Within hybrid DFT (HSE06), cubic boron monophosphide is found to have a V/N of 11.5 Å3/atom. Experimentally, it has a volume of 11.77 Å³/atom (diffraction).
Within PET-OMat-S (machine-learned potential), Ba3S4Sr (P4/mmm) is found to have a V/N of 32.3 Å3/atom.
Within DFT (r2SCAN), BaBrClH (Pm) (biaxial ε_∥ = -1%, (001) plane) is found to have a V/N of 26.9 Å3/atom.
BaCa3Si8 (R32) was studied in DFT (PBEsol), where its V/N equals 21.9 Å3/atom.
Co2TaTi3 (Fmm2) was studied in DFT (PBEsol), where its V/N equals 14.4 Å3/atom.
AlNiTiW (F-43m) was studied in PET-OMat-S (machine-learned potential), where its V/N equals 14.5 Å3/atom.
Within HSE06+D3(BJ), S6TiZr (Pm) is found to have a V/N of 18.6 Å3/atom.
Within hybrid DFT (HSE06), Sc3AlN4 (Pm-3m) (at 8 GPa) is found to have a V/N of 10.4 Å3/atom.